Calculated properties

MACE-MPA-0 (machine-learned potential) run on MgCdZnO3 in Cm finished: formation energy = -1.81 eV/atom
GGA-PBE run on HgZn2O3 in P3m1, trigonal finished: calculated band gap = 0.00 eV
GGA-PBEsol run on KAgNiP2 in I-4m2, tetragonal finished: density of states within about 0.2 eV of the Fermi level = 0.476 states/eV per atom
rVV10 run on PbSb2S2Te2 in R-3m, rhombohedral finished: formation energy = -0.35 eV/atom
vdW-DF-C09 run on Ga5P2As3 in I-4m2, -0.5% uniaxial strain along [100] finished: electron effective mass = 0.04 m_e
GFN1-xTB (tight binding) run on ordered Si0.25Ge0.75 in P-6m2, hexagonal, +1% uniaxial strain along [1-100] finished: volume = 23.8 Å³/atom
GGA-PBEsol run on rock-salt stannous sulfide finished: volume = 23.7 Å³/atom [expt.: volume = 24.39 Å³/atom (diffraction)]
HSEsol run on KZrPBr2 in P-6m2, hexagonal finished: calculated band gap = 0.79 eV
MACE-MPA-0 (machine-learned potential) run on NbAu in P4/nmm, tetragonal finished: formation energy = -0.07 eV/atom
GW (G0W0@PBE) run on B1 barium monosulfide finished: calculated smallest direct gap = 3.489 eV [expt.: smallest direct gap = 3.94 eV (NaCl type, single crystal, 2 K, direct gap at X point)]
r2SCAN meta-GGA run on ZrSiO4 in P2 finished: calculated smallest direct gap = 5.186 eV
GGA-PBE run on Zr2O3Se in Pmm2, orthorhombic finished: electron effective mass = 0.55 m_e
GGA-PBEsol run on PbGe2Te3 in P-3m1, trigonal finished: elastic Debye temperature = 249.0 K
r2SCAN meta-GGA run on Na2CoFeF6 in C2/m (remark: doubtful: it includes the strain energy of another functional's geometry) finished: formation energy = -2.56 eV/atom
DFT-LDA run on ZnSiO3 (zinc metasilicate) in C2/m, monoclinic, +2% uniaxial strain along [010] finished: electron effective mass = 0.34 m_e
r2SCAN meta-GGA run on ordered SrHf0.5Zr0.5O3 in I4/m, tetragonal finished: lowest optical phonon at the zone centre (negative if imaginary) = -79.26 cm⁻¹
LAK run on ordered Ga0.8In0.2N in R-3m, rhombohedral finished: calculated band gap = 1.45 eV [expt.: Ga0.8In0.2N (alloy, P63mc): band gap = 2.66 eV (film, 45 nm, band-edge photoluminescence peak)]
optB88-vdW run on Mo2S3Se in Pmn21, -1.5% biaxial strain in the (010) plane finished: calculated band gap = 0.82 eV [expt.: Mo2S3Se (alloy, P63/mmc): optical gap = 1.79 eV (1 layer, photoluminescence)]
revPBE run on Ag (metallic silver) finished: density of states within about 0.2 eV of the Fermi level = 0.281 states/eV per atom, mean Fermi velocity = 13.81 10⁵ m/s
rVV10 run on Cu2Te in Fm-3m finished: calculated band gap = 0.00 eV [expt.: Cu2Te (phase not stated): optical gap = 1.04 eV (approximate value, optical)]
PBE+U run on Sr2Ca2V3O10 in I4/mmm, tetragonal finished: largest spin moment on one atom = 0.980 μB
PET-MAD-S 1.6 (machine-learned potential) run on Pb5STe4 in I4/mmm (remark: without LO-TO splitting) finished: highest zone-center phonon = 178 cm-1
PBE+D3(BJ) run on VHfSSe3 in P3m1, trigonal, +2% uniaxial strain along [11-20] finished: volume = 21.2 Å³/atom
GGA-PBEsol run on Sc2NbVAl4Sb4 in C222, orthorhombic, -1.6% biaxial strain in the (010) plane finished: lattice constant a = 8.968 Å, lattice constant b = 9.445 Å, lattice constant c = 5.236 Å, density = 6.206 g/cm³, mean distance to the nearest neighbour = 2.779 Å, shortest distance from Al to its first shell of neighbours = 2.778 Å
SCAN run on ordered PbGe0.5Si2.5 in Cmm2, orthorhombic (remark: doubtful) finished: density of states within about 0.2 eV of the Fermi level = 0.045 states/eV per atom
GGA-PBEsol run on ordered Ba0.5Sr0.5ZrO3 in Fm-3m, cubic, on the lattice of BaSrRu2O6 finished: mean distance to the nearest neighbour = 2.136 Å, mean distance from the Zr site to its 6 nearest neighbours = 1.972 Å
DFT-LDA run on VSn3S7Se in P3m1 (remark: doubtful: it includes the strain energy of another functional's geometry) finished: formation energy = -0.53 eV/atom
GLLB-SC run on SbSBr in Pnma, +2.25% biaxial strain in the (001) plane finished: calculated band gap = 2.69 eV [expt.: unstrained SbSBr (Pnma): optical gap = 2.2 eV (approximate, light absorption)]
GGA-PBEsol run on alpha-germanium(II) telluride finished: lowest optical phonon at the zone centre (negative if imaginary) = 74.04 cm⁻¹
SevenNet-l3i5 (machine-learned potential) run on MnFe5Co in Cm, monoclinic, +0.5% biaxial strain in the (100) plane finished: energy relative to the unstrained cell = 0.629 meV/atom, mean in-plane stress, positive in tension = 1.747 GPa
HSE06 hybrid DFT run on Y2InGaS6 in P-6m2 finished: calculated band gap = 1.30 eV
EAM (force field) run on Fe7Pt in Cmmm, orthorhombic finished: lowest optical phonon at the zone centre (negative if imaginary) = 40.02 cm⁻¹